Computed values

HSE12s predicts that tetragonal In2Pt3Ti (P4/mmm) (at the lattice parameters of TiRh3In2) has a theoretical VBM–CBM gap of 0.0 eV. PBEsol gives Cd2AuAg (Fm-3m) a theoretical VBM–CBM gap of 0.0 eV. HSE06 predicts that tetragonal CuNi2FeN (P4/mmm) has a theoretical VBM–CBM gap of 0.0 eV. HSE06 gives CdO (R3m) (+1% uniaxial strain along [0001]) a theoretical VBM–CBM gap of 1.1 eV. Experimentally, unstrained CdO (Fm-3m) has a band gap of 0.8 eV. HSE03 gives tetragonal dinickel boride (Ni2B) (I4/mcm) (biaxially strained by -1% in the (001) plane) a theoretical VBM–CBM gap of 0.0 eV. Experiment gives unstrained Ni2B (I4/mcm) a band gap of 0 eV (metallic, no gap). HSE06 predicts that InGa3AsSb3 (Cm) (at 6 GPa) has a theoretical VBM–CBM gap of 0.0 eV. PBEsol gives orthorhombic Hg4CdSSe4 (Imm2) a theoretical VBM–CBM gap of 0.0 eV. PBEsol predicts that rhombohedral Zn4SSeTe2 (R3m) has a theoretical VBM–CBM gap of 0.4 eV. HSE12s predicts that ZrNbVN3 (Cm) has a theoretical VBM–CBM gap of 0.0 eV. HSE06+D3(BJ) predicts that orthorhombic silicon diselenide (SiSe2) (Ibam) (P = 6 GPa) has a theoretical VBM–CBM gap of 1.8 eV. As measured, SiSe2 (phase not stated) at ambient pressure has a band gap of 2.4 eV. HSE06 gives hexagonal AlPdNb (P6_3/mmc) (at the lattice parameters of NbPdGa) a theoretical VBM–CBM gap of 0.0 eV. EV93 predicts that Ba2Sr2SbBr5 (Immm) has a theoretical VBM–CBM gap of 1.9 eV.